* CaPS3 (space group #148), free-standing 2D crystal, thickness of 3 layers: HSE06+D3 calculated band gap 3.9 eV
* SnAg2SrS2Se2 (space group #5): HSE calculated band gap 1.0 eV
* SnSc2MgO6 (10-10) (space group #164), 8.7 Å thick film: HSE calculated band gap 2.8 eV
* TaZr2Ge6 (001) (space group #21), 13.9 Å thick film: HISS calculated band gap 0.0 eV
* Hf4C2AsTe (11-20) (space group #187), 3.4 Å thick film: HSE calculated band gap 0.0 eV
* GaInAg2Te4 (100) (space group #121), 6.3 Å thick film: WC calculated band gap 0.9 eV [measured: AgGa0.5In0.5Te2 (alloy, I-42d): band gap 1.16 eV (film, 295 K, optical absorption edge)]
* AlInBaTe4 (space group #125): RS-DDH calculated band gap 1.7 eV
* MgSc3Ru2 (space group P4/mmm), (110) surface, 9.1 Å film: HSE calculated band gap 0.0 eV